Relaxed structures from a DFT study of O on Te's site in CdTe (F-43m)

They can include metastable forms and reference structures, such as a clean host or a free molecule. Learned potentials proposed many of the starting structures, and made any amorphous part.

A periodic cell (Cd27OTe26), relaxed in r2SCAN+rVV10 with forces of up to 0.12 eV/Å left:
54
Lattice="9.7754 0 -9.7754 0 9.7754 -9.7754 9.7754 9.7754 0" pbc="T T T"
Cd 10.067 10.072 -19.26
Cd 12.74 12.746 -19.256
Te 14.584 14.579 -17.966
O 11.403 11.394 -17.922
Te 18.002 17.998 -17.947
Cd 12.742 10.074 -16.582
Cd 10.068 12.744 -16.583
Cd 9.768 6.544 -16.281
Cd 6.542 9.777 -16.282
Cd 16.258 13.051 -16.288
Cd 13.045 16.262 -16.288
Te 11.43 8.223 -14.742
Te 8.223 11.434 -14.741
Te 14.585 11.37 -14.746
Te 11.366 14.582 -14.745
Te 17.921 14.65 -14.668
Te 14.659 17.914 -14.669
Cd 9.769 9.778 -13.056
Cd 13.044 13.054 -13.071
Cd 9.774 3.279 -13.001
Cd 6.517 6.52 -13.037
Cd 13.029 6.532 -13.036
Cd 3.275 9.777 -13.007
Cd 16.298 9.79 -13.034
Cd 6.518 13.034 -13.032
Cd 9.791 16.31 -13.028
Te 8.146 8.14 -11.406
Te 14.656 8.158 -11.394
Te 11.408 11.405 -11.426
Te 8.159 14.655 -11.397
Te 14.661 14.654 -11.406
Te 11.444 4.808 -11.323
Te 4.81 11.436 -11.324
Te 18.002 11.373 -11.326
Te 11.383 17.998 -11.323
Cd 6.551 3.277 -9.781
Cd 3.271 6.543 -9.781
Cd 9.771 6.496 -9.782
Cd 16.3 6.532 -9.767
Cd 6.497 9.778 -9.786
Cd 13.015 9.803 -9.757
Cd 9.791 13.022 -9.762
Te 8.229 4.806 -8.109
Te 11.408 8.124 -8.147
Te 4.807 8.227 -8.122
Te 8.129 11.403 -8.146
Te 14.681 11.402 -8.149
Te 11.403 14.672 -8.148
Cd 6.516 6.534 -6.529
Cd 9.8 9.803 -6.538
Cd 13.023 13.025 -6.528
Te 4.881 4.88 -4.899
Te 8.16 8.156 -4.899
Te 11.405 11.401 -4.869

A periodic cell (Cd27OTe26, charge +2), relaxed in r2SCAN+rVV10 with forces of up to 0.11 eV/Å left:
54
Lattice="9.7754 0 -9.7754 0 9.7754 -9.7754 9.7754 9.7754 0" pbc="T T T"
Te 17.958 17.938 -17.913
Te 13.557 13.538 -17.549
O 12.214 12.201 -16.947
Cd 13.024 10.161 -16.212
Cd 16.138 12.841 -16.231
Cd 10.175 13.009 -16.215
Cd 12.832 16.138 -16.225
Te 11.364 8.312 -14.825
Te 8.304 11.38 -14.823
Te 17.77 14.672 -14.838
Te 14.66 17.787 -14.836
Te 14.673 11.409 -14.333
Te 11.42 14.657 -14.329
Cd 16.278 16.308 -13.066
Cd 9.764 9.787 -13.005
Cd 13.098 13.089 -12.695
Te 11.268 4.986 -11.707
Te 4.998 11.304 -11.693
Te 8.127 8.127 -11.429
Te 14.534 8.08 -11.422
Te 17.93 11.514 -11.442
Te 8.092 14.538 -11.404
Te 11.519 17.933 -11.423
Te 11.366 11.356 -11.315
Te 14.777 14.768 -11.232
Cd 9.747 6.497 -9.813
Cd 6.493 9.771 -9.816
Cd 13.021 9.772 -9.7
Cd 9.779 13.021 -9.695
Cd 6.624 3.337 -9.649
Cd 3.333 6.621 -9.644
Te 11.406 8.053 -8.165
Te 8.069 11.396 -8.157
Te 14.697 11.411 -8.186
Te 11.425 14.684 -8.175
Te 8.371 4.811 -8.032
Te 4.832 8.355 -8.04
Cd 6.572 6.566 -6.618
Cd 9.736 9.729 -6.597
Cd 13.044 13.032 -6.586
Cd 6.488 0.042 -6.527
Cd 0.043 6.48 -6.522
Te 4.909 4.916 -5.024
Te 11.383 11.375 -5.023
Te 8.152 8.13 -4.875
Cd 6.602 3.265 -3.53
Cd 3.232 6.606 -3.528
Cd 13.029 9.718 -3.493
Cd 9.692 13.027 -3.521
Cd 6.566 9.681 -3.155
Cd 9.696 6.563 -3.139
Cd 3.359 3.383 -0.752
Cd 9.528 9.537 -0.369
Cd 6.804 6.813 -0.343

A periodic cell (Cd27OTe26, charge -2), relaxed in r2SCAN+rVV10 with forces of up to 0.17 eV/Å left:
54
Lattice="9.7754 0 -9.7754 0 9.7754 -9.7754 9.7754 9.7754 0" pbc="T T T"
Cd 16.298 16.301 -19.501
Cd 10.112 10.054 -19.237
Cd 12.713 12.632 -19.239
O 11.427 11.317 -17.964
Te 14.575 14.573 -18.011
Te 17.985 17.987 -17.958
Cd 10.131 12.597 -16.663
Cd 12.708 10.055 -16.65
Cd 9.766 6.567 -16.277
Cd 6.562 9.778 -16.271
Cd 16.221 13.056 -16.3
Cd 13.037 16.212 -16.296
Te 14.59 11.341 -14.756
Te 11.32 14.565 -14.776
Te 11.444 8.216 -14.73
Te 8.226 11.449 -14.739
Te 17.926 14.633 -14.675
Te 14.655 17.894 -14.688
Cd 9.759 9.774 -13.077
Cd 13.037 13.059 -13.129
Cd 9.785 3.286 -12.966
Cd 12.979 6.524 -13.038
Cd 3.295 9.768 -13.004
Cd 16.298 9.837 -13.041
Cd 6.527 12.976 -13.043
Cd 9.841 16.294 -13.048
Cd 16.299 16.289 -13.042
Te 8.167 8.121 -11.402
Te 14.671 8.144 -11.415
Te 11.41 11.408 -11.435
Te 14.671 14.625 -11.42
Te 8.143 14.672 -11.422
Te 11.385 17.977 -11.358
Te 11.486 4.803 -11.313
Te 4.836 11.438 -11.346
Te 18.003 11.35 -11.337
Cd 6.603 3.288 -9.774
Cd 9.779 6.447 -9.774
Cd 3.298 6.559 -9.807
Cd 6.495 9.768 -9.805
Cd 13.038 9.788 -9.78
Cd 9.779 13.051 -9.79
Te 11.412 8.126 -8.151
Te 8.135 11.409 -8.156
Te 14.687 11.407 -8.152
Te 11.412 14.682 -8.156
Te 8.257 4.792 -8.066
Te 4.841 8.209 -8.125
Cd 6.529 6.518 -6.584
Cd 3.275 3.281 -6.513
Cd 9.784 9.789 -6.523
Te 4.906 4.9 -4.881
Te 8.149 8.142 -4.892
Te 11.414 11.406 -4.874

A periodic cell (Cd27OTe26, charge -1, atomic moments summing to 0.5 μB), relaxed in r2SCAN+rVV10 with forces of up to 0.15 eV/Å left:
54
Lattice="9.7754 0 -9.7754 0 9.7754 -9.7754 9.7754 9.7754 0" pbc="T T T"
Cd 16.288 16.306 -19.517
Cd 10.075 10.068 -19.249
Cd 12.7 12.672 -19.245
Te 14.564 14.571 -17.998
Te 17.987 17.994 -17.953
O 11.388 11.357 -17.936
Cd 12.699 10.068 -16.627
Cd 10.077 12.676 -16.62
Cd 9.758 6.555 -16.277
Cd 6.544 9.774 -16.275
Cd 16.224 13.054 -16.297
Cd 13.033 16.23 -16.295
Te 14.574 11.352 -14.755
Te 11.332 14.575 -14.759
Te 11.429 8.22 -14.736
Te 8.213 11.439 -14.734
Te 17.912 14.642 -14.674
Te 14.648 17.901 -14.68
Cd 9.759 9.776 -13.064
Cd 13.033 13.055 -13.103
Cd 9.771 3.289 -12.985
Cd 6.517 6.52 -13.038
Cd 12.999 6.535 -13.033
Cd 3.28 9.773 -13.006
Cd 16.29 9.822 -13.04
Cd 6.518 13.011 -13.033
Cd 9.811 16.31 -13.038
Te 8.153 8.131 -11.399
Te 14.659 8.158 -11.403
Te 11.402 11.41 -11.428
Te 14.656 14.643 -11.416
Te 8.146 14.671 -11.408
Te 11.462 4.806 -11.32
Te 4.817 11.44 -11.335
Te 17.996 11.366 -11.331
Te 11.376 17.994 -11.338
Cd 6.566 3.288 -9.781
Cd 9.775 6.47 -9.776
Cd 3.277 6.556 -9.793
Cd 6.49 9.778 -9.791
Cd 13.022 9.803 -9.767
Cd 9.779 13.041 -9.775
Te 11.404 14.679 -8.15
Te 8.231 4.805 -8.089
Te 11.407 8.128 -8.149
Te 4.816 8.223 -8.121
Te 8.127 11.411 -8.15
Te 14.681 11.409 -8.148
Cd 6.519 6.537 -6.552
Cd 3.259 3.269 -6.517
Cd 9.792 9.805 -6.532
Te 4.891 4.897 -4.887
Te 8.153 8.16 -4.896
Te 11.407 11.409 -4.869

A periodic cell (Cd27OTe26, charge +1, atomic moments summing to 0.6 μB), relaxed in r2SCAN+rVV10 with forces of up to 0.32 eV/Å left:
54
Lattice="9.7754 0 -9.7754 0 9.7754 -9.7754 9.7754 9.7754 0" pbc="T T T"
Te 17.888 17.873 -17.886
Te 13.7 13.67 -17.581
O 12.094 12.073 -17.222
Cd 12.93 10.257 -16.334
Cd 10.287 12.919 -16.333
Cd 16.163 12.928 -16.291
Cd 12.938 16.146 -16.302
Te 11.404 8.318 -14.83
Te 8.323 11.418 -14.836
Te 17.807 14.666 -14.789
Te 14.653 17.82 -14.792
Te 14.695 11.383 -14.42
Te 11.395 14.699 -14.418
Cd 9.752 9.773 -13.038
Cd 16.265 16.297 -13.05
Cd 16.304 9.699 -12.915
Cd 13.085 13.085 -12.85
Cd 9.719 16.324 -12.906
Te 11.278 4.976 -11.662
Te 4.997 11.314 -11.662
Te 8.13 8.125 -11.425
Te 14.538 8.073 -11.389
Te 11.376 11.374 -11.375
Te 17.921 11.494 -11.405
Te 8.093 14.554 -11.384
Te 11.503 17.935 -11.383
Te 14.733 14.726 -11.271
Cd 9.738 6.494 -9.783
Cd 6.492 9.763 -9.798
Cd 12.995 9.798 -9.719
Cd 9.796 13.007 -9.719
Cd 6.615 3.37 -9.64
Cd 3.36 6.609 -9.639
Te 11.402 8.079 -8.158
Te 8.097 11.391 -8.158
Te 14.694 11.412 -8.18
Te 11.422 14.681 -8.17
Te 8.362 4.811 -8
Te 4.838 8.345 -8.021
Cd 6.579 6.575 -6.593
Cd 9.735 9.73 -6.568
Cd 13.059 13.05 -6.571
Cd 6.498 0.059 -6.491
Cd 0.056 6.493 -6.489
Te 4.916 4.922 -4.985
Te 11.392 11.385 -5.005
Te 8.15 8.139 -4.837
Cd 6.616 3.252 -3.499
Cd 3.217 6.607 -3.487
Cd 9.708 13.011 -3.462
Cd 13.016 9.735 -3.44
Cd 3.413 3.427 -0.666
Cd 9.48 9.494 -0.316
Cd 6.63 6.639 -0.19

A periodic cell (Cd27OTe26), relaxed in r2SCAN+rVV10:
54
Lattice="9.7754 0 -9.7754 0 9.7754 -9.7754 9.7754 9.7754 0" pbc="T T T"
Cd 9.996 10.022 -19.137
Te 14.72 14.732 -17.875
Te 17.945 17.974 -17.869
O 11.139 11.131 -17.665
Cd 12.624 10.013 -16.532
Cd 10.024 12.615 -16.532
Cd 16.252 12.976 -16.252
Cd 19.488 16.264 -16.246
Te 14.532 11.326 -14.752
Te 11.311 14.538 -14.756
Te 11.341 8.194 -14.711
Te 8.169 11.371 -14.714
Te 17.865 14.617 -14.623
Te 14.589 17.883 -14.628
Cd 13.035 6.614 -13.108
Cd 13.014 13.034 -13.084
Cd 9.701 9.742 -13.001
Cd 16.289 9.827 -13.033
Cd 19.499 12.979 -13.001
Cd 9.809 16.317 -13.037
Cd 16.224 16.261 -13.002
Te 11.355 4.952 -11.475
Te 4.933 11.379 -11.475
Te 8.086 8.097 -11.366
Te 14.649 8.178 -11.404
Te 11.367 11.394 -11.43
Te 14.61 14.615 -11.377
Te 8.147 14.68 -11.417
Te 17.991 11.337 -11.28
Te 11.331 18.006 -11.287
Cd 6.544 3.274 -9.761
Cd 3.242 6.55 -9.777
Cd 16.353 6.613 -9.784
Cd 12.998 9.812 -9.772
Cd 9.767 13.041 -9.785
Cd 9.722 6.495 -9.712
Cd 6.476 9.751 -9.723
Te 8.123 11.406 -8.154
Te 8.229 4.764 -8.065
Te 11.383 8.142 -8.149
Te 4.759 8.226 -8.095
Te 14.647 11.401 -8.139
Te 11.363 14.677 -8.145
Cd 6.516 6.539 -6.562
Cd 12.945 6.496 -6.481
Cd 9.751 9.786 -6.523
Cd 16.222 9.752 -6.471
Cd 13.005 13.053 -6.534
Te 4.875 4.904 -4.918
Te 8.134 8.149 -4.887
Te 11.378 11.406 -4.892
Cd 6.575 3.289 -3.343
Cd 12.948 9.759 -3.234
Cd 3.614 3.642 -0.359

A periodic cell (Cd27OTe26), relaxed in r2SCAN+rVV10:
54
Lattice="9.7754 0 -9.7754 0 9.7754 -9.7754 9.7754 9.7754 0" pbc="T T T"
Cd 12.78 12.769 -19.143
Te 14.617 14.609 -17.922
Te 17.873 17.862 -17.909
O 11.651 11.63 -17.682
Cd 10.181 12.772 -16.556
Cd 12.79 10.17 -16.546
Cd 16.334 13.101 -16.263
Cd 13.091 16.332 -16.263
Te 11.479 8.255 -14.753
Te 8.262 11.473 -14.756
Te 14.615 11.441 -14.733
Te 11.425 14.613 -14.738
Te 17.98 14.704 -14.633
Te 14.705 17.97 -14.635
Cd 9.775 9.782 -13.081
Cd 6.562 6.569 -13.002
Cd 13.077 13.098 -13.024
Te 17.871 11.446 -11.478
Te 8.127 14.632 -11.452
Te 11.426 17.866 -11.474
Te 14.641 8.133 -11.445
Te 8.193 8.17 -11.369
Te 11.417 11.414 -11.446
Te 14.701 14.7 -11.369
Te 11.503 4.788 -11.292
Te 4.801 11.472 -11.3
Cd 9.79 6.462 -9.78
Cd 6.48 9.786 -9.787
Cd 13.006 9.774 -9.804
Cd 9.764 13.018 -9.81
Cd 6.546 3.307 -9.717
Cd 3.287 6.555 -9.725
Te 11.418 8.121 -8.154
Te 8.128 11.414 -8.157
Te 14.661 11.384 -8.181
Te 11.389 14.652 -8.181
Te 8.27 4.789 -8.072
Te 4.804 8.255 -8.091
Cd 6.5 6.506 -6.579
Cd 9.771 9.775 -6.564
Cd 13.014 13.016 -6.56
Cd 6.547 0.078 -6.497
Cd 0.078 6.552 -6.5
Te 4.865 4.86 -4.93
Te 8.127 8.131 -4.936
Te 11.393 11.388 -4.91
Cd 9.757 6.457 -3.354
Cd 6.449 9.776 -3.35
Cd 6.488 3.217 -3.292
Cd 3.222 6.502 -3.29
Cd 3.291 0.078 -3.246
Cd 0.087 3.309 -3.242
Cd 9.462 9.48 -0.323
Cd 6.451 6.457 -0.04

A periodic cell (Cd64OTe63), relaxed in r2SCAN+rVV10:
128
Lattice="-13.0339 0 13.0339 0 13.0339 13.0339 -13.0339 13.0339 0" pbc="T T T"
Cd -13.044 9.802 3.269
Cd -16.264 13.025 3.268
Te -11.379 11.512 4.779
Te -14.558 14.691 4.783
Te -4.88 4.882 4.881
Te -8.153 8.156 4.881
Cd -13.026 6.523 6.527
Cd -6.519 6.518 6.516
Cd -16.292 9.778 6.516
Cd -9.793 9.831 6.463
Cd -19.544 13.044 6.524
Cd -13.043 13.025 6.489
Cd -16.24 16.278 6.465
Te -11.373 8.146 8.147
Te -4.887 8.148 8.146
Te -14.66 11.408 8.144
Te -8.154 11.412 8.139
Te -17.922 14.694 8.147
Te -11.405 14.663 8.121
Te -14.656 17.916 8.139
Te -8.153 4.881 8.154
Cd -13.039 3.264 9.809
Cd -16.29 6.515 9.777
Cd -9.791 6.464 9.829
Cd -19.552 9.777 9.776
Cd -13.025 9.767 9.77
Cd -6.518 9.78 9.778
Cd -22.799 13.024 9.805
Cd -16.299 13.044 9.768
Cd -9.786 13.046 9.77
Cd -19.605 16.276 9.83
Cd -13.023 16.283 9.768
Cd -16.289 19.552 9.778
Te -14.656 8.137 11.412
Te -8.153 8.14 11.412
Te -17.924 11.407 11.408
Te -11.405 11.406 11.404
Te -4.879 11.412 11.413
Te -14.663 14.665 11.403
Te -8.146 14.663 11.404
Te -17.928 17.915 11.411
Te -11.406 17.923 11.403
Te -14.654 21.19 11.413
Te -11.374 4.778 11.514
Te -21.287 14.69 11.512
Cd -16.259 3.264 13.028
Cd -19.541 6.524 13.042
Cd -13.039 6.485 13.029
Cd -22.802 9.802 13.027
Cd -16.298 9.767 13.042
Cd -9.785 9.773 13.043
Cd -19.579 13.024 13.025
Cd -13.035 13.035 13.033
Cd -6.512 13.046 13.044
Cd -16.297 16.284 13.043
Cd -9.775 16.295 13.033
Cd -19.604 19.497 13.049
Cd -13.024 19.556 13.044
Cd -16.237 22.864 13.053
Cd -25.756 13.344 13.347
Cd -23.121 15.979 13.344
Te -21.29 17.811 14.632
Te -17.923 21.18 14.632
Te -14.554 24.546 14.637
Te -14.554 4.778 14.693
Te -17.921 8.146 14.695
Te -11.404 8.126 14.662
Te -14.663 11.405 14.663
Te -8.146 11.406 14.663
Te -21.29 11.512 14.692
O -24.44 14.658 14.663
Te -17.942 14.661 14.66
Te -11.405 14.664 14.663
Te -4.864 14.662 14.665
Te -14.664 17.923 14.663
Te -8.145 17.923 14.664
Te -11.406 21.201 14.666
Cd -23.123 13.343 15.98
Cd -25.76 15.979 15.983
Cd -16.238 6.464 16.277
Cd -19.605 9.831 16.275
Cd -13.023 9.773 16.282
Cd -16.296 13.045 16.283
Cd -9.774 13.035 16.294
Cd -19.584 16.295 16.295
Cd -13.035 16.295 16.294
Cd -6.511 16.284 16.282
Cd -22.806 19.517 16.295
Cd -16.303 19.557 16.284
Cd -9.784 19.556 16.284
Cd -19.546 22.8 16.284
Te -21.29 14.631 17.811
Te -24.47 17.811 17.812
Te -14.655 8.139 17.914
Te -17.929 11.413 17.914
Te -11.405 11.405 17.922
Te -14.663 14.663 17.923
Te -8.146 14.665 17.923
Te -17.93 17.912 17.914
Te -11.404 17.922 17.923
Te -21.188 21.169 17.913
Te -14.662 21.181 17.92
Te -17.92 24.442 17.918
Cd -16.289 9.78 19.549
Cd -19.605 13.051 19.496
Cd -22.803 16.298 19.516
Cd -26.052 19.498 19.497
Cd -19.552 19.548 19.548
Cd -13.023 13.046 19.557
Cd -16.3 16.285 19.558
Cd -9.786 16.283 19.558
Cd -22.817 22.8 19.555
Te -14.653 11.411 21.189
Te -17.921 14.63 21.18
Te -11.402 14.662 21.206
Te -21.186 17.913 21.172
Te -14.656 17.913 21.188
Te -24.47 21.18 21.179
Te -17.922 21.179 21.18
Te -21.183 24.441 21.182
Cd -19.542 16.285 22.801
Cd -22.817 19.558 22.799
Cd -16.237 13.05 22.863
Cd -26.048 22.864 22.865
Te -17.913 17.914 24.445
Te -21.183 21.182 24.442
Te -14.552 14.631 24.549
Te -24.466 24.546 24.548

A periodic cell (Cd64OTe63, charge -1, atomic moments summing to 0.5 μB), relaxed in r2SCAN+rVV10:
128
Lattice="-13.0339 0 13.0339 0 13.0339 13.0339 -13.0339 13.0339 0" pbc="T T T"
Cd -13.048 9.811 3.272
Cd -16.253 13.014 3.272
Te -11.371 11.492 4.793
Te -14.572 14.689 4.795
Te -4.878 4.878 4.888
Te -8.149 8.15 4.886
Cd -13.033 6.516 6.529
Cd -6.518 6.511 6.517
Cd -9.806 9.817 6.466
Cd -19.548 13.026 6.522
Cd -13.048 13.015 6.476
Cd -16.246 16.255 6.47
Te -11.379 8.135 8.149
Te -4.888 8.149 8.147
Te -14.659 11.394 8.143
Te -8.154 11.404 8.133
Te -17.923 14.671 8.147
Te -11.411 14.657 8.119
Te -14.664 17.911 8.136
Te -8.147 4.878 8.158
Cd -13.037 3.258 9.829
Cd -9.802 6.456 9.829
Cd -13.029 9.754 9.774
Cd -6.524 9.78 9.782
Cd -22.797 13.015 9.816
Cd -16.299 13.026 9.771
Cd -9.788 13.039 9.76
Cd -19.6 16.254 9.824
Cd -13.027 16.282 9.761
Cd -16.292 19.545 9.777
Te -14.65 8.121 11.418
Te -8.152 8.13 11.409
Te -17.925 11.394 11.412
Te -11.404 11.4 11.404
Te -4.876 11.405 11.411
Te -14.665 14.662 11.403
Te -8.146 14.654 11.403
Te -17.933 17.91 11.405
Te -11.408 17.919 11.403
Te -14.66 21.184 11.408
Te -11.361 4.778 11.507
Te -21.276 14.689 11.499
Cd -16.24 3.258 13.032
Cd -19.538 6.518 13.037
Cd -13.034 6.453 13.036
Cd -22.797 9.812 13.02
Cd -16.294 9.753 13.041
Cd -9.785 9.757 13.041
Cd -19.594 13.017 13.023
Cd -13.037 13.029 13.032
Cd -6.502 13.04 13.045
Cd -16.307 16.281 13.041
Cd -9.772 16.293 13.03
Cd -13.024 19.563 13.043
Cd -19.608 19.486 13.059
Cd -16.244 22.851 13.063
Cd -25.743 13.344 13.362
Cd -23.15 15.927 13.363
Te -21.287 17.806 14.614
Te -17.929 21.168 14.633
Te -14.571 24.525 14.628
Te -14.562 4.777 14.708
Te -17.92 8.136 14.692
Te -11.405 8.116 14.664
Te -14.664 11.399 14.665
Te -8.147 11.401 14.661
Te -21.278 11.493 14.698
O -24.444 14.629 14.66
Te -17.948 14.656 14.659
Te -11.405 14.662 14.663
Te -4.861 14.658 14.668
Te -14.664 17.919 14.66
Te -8.145 17.92 14.665
Te -11.404 21.207 14.664
Cd -23.148 13.343 15.956
Cd -25.741 15.929 15.957
Cd -16.24 6.457 16.267
Cd -19.603 9.82 16.262
Cd -13.026 9.757 16.285
Cd -16.307 13.039 16.283
Cd -9.774 13.03 16.295
Cd -19.611 16.287 16.291
Cd -13.038 16.292 16.297
Cd -6.503 16.282 16.285
Cd -22.813 19.48 16.29
Cd -16.312 19.546 16.285
Cd -9.785 19.562 16.284
Cd -19.555 22.785 16.285
Te -21.288 14.611 17.816
Te -24.488 17.807 17.817
Te -14.66 8.13 17.918
Te -17.935 11.404 17.915
Te -11.407 11.4 17.922
Te -14.665 14.655 17.924
Te -8.146 14.662 17.924
Te -17.937 17.897 17.909
Te -11.402 17.919 17.924
Te -21.197 21.15 17.905
Te -14.664 21.17 17.914
Te -17.923 24.426 17.913
Cd -16.286 9.78 19.546
Cd -19.608 13.058 19.495
Cd -22.811 16.288 19.493
Cd -26.043 19.488 19.495
Cd -19.561 19.532 19.542
Cd -22.818 22.785 19.548
Cd -13.023 13.039 19.568
Cd -16.304 16.281 19.558
Cd -9.784 16.282 19.566
Cd -16.296 22.797 19.55
Te -14.656 11.404 21.193
Te -17.925 14.628 21.178
Te -11.401 14.658 21.208
Te -21.194 17.898 21.168
Te -14.655 17.9 21.19
Te -24.469 21.17 21.175
Te -17.925 21.156 21.178
Te -21.19 24.427 21.18
Cd -19.544 16.281 22.799
Cd -22.815 19.549 22.792
Cd -16.287 19.535 22.816
Cd -19.551 22.799 22.807
Cd -16.242 13.058 22.86
Cd -26.037 22.852 22.861
Te -17.913 17.899 24.448
Te -21.186 21.173 24.44
Te -14.564 14.615 24.539
Te -24.474 24.527 24.533

A periodic cell (Cd27OTe26, charge -1, net moment 1 μB), relaxed in HSE06 with forces of up to 0.15 eV/Å left:
54
Lattice="9.7754 0 -9.7754 0 9.7754 -9.7754 9.7754 9.7754 0" pbc="T T T"
Cd 16.288 16.306 -19.517
Cd 10.075 10.068 -19.249
Cd 12.7 12.672 -19.245
Te 14.564 14.571 -17.998
Te 17.987 17.994 -17.953
O 11.388 11.357 -17.936
Cd 12.699 10.068 -16.627
Cd 10.077 12.676 -16.62
Cd 9.758 6.555 -16.277
Cd 6.544 9.774 -16.275
Cd 16.224 13.054 -16.297
Cd 13.033 16.23 -16.295
Te 14.574 11.352 -14.755
Te 11.332 14.575 -14.759
Te 11.429 8.22 -14.736
Te 8.213 11.439 -14.734
Te 17.912 14.642 -14.674
Te 14.648 17.901 -14.68
Cd 9.759 9.776 -13.064
Cd 13.033 13.055 -13.103
Cd 9.771 3.289 -12.985
Cd 6.517 6.52 -13.038
Cd 12.999 6.535 -13.033
Cd 3.28 9.773 -13.006
Cd 16.29 9.822 -13.04
Cd 6.518 13.011 -13.033
Cd 9.811 16.31 -13.038
Te 8.153 8.131 -11.399
Te 14.659 8.158 -11.403
Te 11.402 11.41 -11.428
Te 14.656 14.643 -11.416
Te 8.146 14.671 -11.408
Te 11.462 4.806 -11.32
Te 4.817 11.44 -11.335
Te 17.996 11.366 -11.331
Te 11.376 17.994 -11.338
Cd 6.566 3.288 -9.781
Cd 9.775 6.47 -9.776
Cd 3.277 6.556 -9.793
Cd 6.49 9.778 -9.791
Cd 13.022 9.803 -9.767
Cd 9.779 13.041 -9.775
Te 11.404 14.679 -8.15
Te 8.231 4.805 -8.089
Te 11.407 8.128 -8.149
Te 4.816 8.223 -8.121
Te 8.127 11.411 -8.15
Te 14.681 11.409 -8.148
Cd 6.519 6.537 -6.552
Cd 3.259 3.269 -6.517
Cd 9.792 9.805 -6.532
Te 4.891 4.897 -4.887
Te 8.153 8.16 -4.896
Te 11.407 11.409 -4.869

A periodic cell (Cd27OTe26, charge +1, net moment 1 μB), relaxed in HSE06 with forces of up to 0.30 eV/Å left:
54
Lattice="9.7754 0 -9.7754 0 9.7754 -9.7754 9.7754 9.7754 0" pbc="T T T"
Te 17.888 17.875 -17.896
Te 13.704 13.679 -17.558
O 12.088 12.068 -17.207
Cd 12.941 10.261 -16.335
Cd 10.288 12.927 -16.336
Cd 16.164 12.917 -16.288
Cd 12.927 16.151 -16.296
Te 11.4 8.319 -14.834
Te 8.323 11.412 -14.836
Te 17.805 14.66 -14.79
Te 14.652 17.819 -14.792
Te 14.687 11.401 -14.429
Te 11.414 14.688 -14.429
Cd 16.268 16.297 -13.051
Cd 9.756 9.775 -13.037
Cd 16.295 9.71 -12.925
Cd 9.729 16.313 -12.918
Cd 13.089 13.088 -12.85
Te 11.285 4.967 -11.668
Te 4.989 11.318 -11.667
Te 8.13 8.127 -11.427
Te 14.55 8.081 -11.387
Te 11.382 11.379 -11.375
Te 17.919 11.481 -11.405
Te 8.098 14.564 -11.384
Te 11.488 17.934 -11.383
Te 14.735 14.728 -11.273
Cd 9.749 6.499 -9.788
Cd 6.496 9.772 -9.801
Cd 12.994 9.794 -9.721
Cd 9.793 13.005 -9.723
Cd 6.612 3.36 -9.647
Cd 3.351 6.605 -9.647
Te 11.399 8.084 -8.151
Te 8.101 11.391 -8.152
Te 14.694 11.405 -8.178
Te 11.416 14.68 -8.167
Te 8.352 4.821 -8.016
Te 4.845 8.336 -8.036
Cd 6.582 6.58 -6.577
Cd 9.733 9.729 -6.559
Cd 13.057 13.045 -6.571
Cd 6.499 0.05 -6.495
Cd 0.047 6.494 -6.494
Te 4.913 4.918 -4.982
Te 11.388 11.383 -4.998
Te 8.155 8.146 -4.822
Cd 6.624 3.254 -3.496
Cd 3.221 6.617 -3.485
Cd 9.699 13.006 -3.46
Cd 13.011 9.725 -3.44
Cd 3.406 3.418 -0.654
Cd 9.483 9.498 -0.308
Cd 6.635 6.643 -0.191

A periodic cell (Cd27OTe26, charge +2), relaxed in DD-RSH-CAM:
54
Lattice="9.7754 0 -9.7754 0 9.7754 -9.7754 9.7754 9.7754 0" pbc="T T T"
Te 17.959 17.946 -17.913
Te 13.515 13.499 -17.542
O 12.208 12.197 -16.956
Cd 13.016 10.181 -16.222
Cd 16.136 12.834 -16.241
Cd 10.196 13.004 -16.223
Cd 12.829 16.134 -16.236
Te 11.369 8.316 -14.833
Te 8.312 11.384 -14.828
Te 17.763 14.671 -14.845
Te 14.66 17.778 -14.841
Te 14.67 11.414 -14.339
Te 11.425 14.658 -14.334
Cd 16.272 16.296 -13.062
Cd 9.764 9.782 -13.011
Cd 9.705 16.329 -12.91
Cd 13.098 13.088 -12.698
Te 11.267 4.993 -11.722
Te 5.002 11.3 -11.71
Te 8.126 8.127 -11.434
Te 14.54 8.083 -11.412
Te 17.933 11.51 -11.435
Te 8.094 14.544 -11.397
Te 11.515 17.937 -11.417
Te 11.366 11.358 -11.32
Te 14.772 14.765 -11.227
Cd 9.753 6.495 -9.819
Cd 6.492 9.776 -9.824
Cd 13.017 9.772 -9.704
Cd 9.778 13.018 -9.7
Cd 6.63 3.335 -9.645
Cd 3.33 6.624 -9.64
Te 11.4 8.056 -8.163
Te 8.07 11.392 -8.158
Te 14.697 11.41 -8.183
Te 11.424 14.681 -8.173
Te 8.376 4.817 -8.027
Te 4.836 8.365 -8.039
Cd 6.58 6.578 -6.602
Cd 9.735 9.727 -6.585
Cd 13.049 13.034 -6.581
Cd 6.491 0.04 -6.525
Cd 9.816 16.258 -6.527
Te 4.915 4.922 -5.02
Te 11.384 11.378 -5.018
Te 8.156 8.137 -4.852
Cd 6.614 3.267 -3.53
Cd 3.238 6.618 -3.529
Cd 13.029 9.701 -3.498
Cd 9.678 13.026 -3.522
Cd 6.555 9.69 -3.148
Cd 3.349 3.37 -0.771
Cd 6.794 6.802 -0.32
Cd 9.55 9.559 -0.343
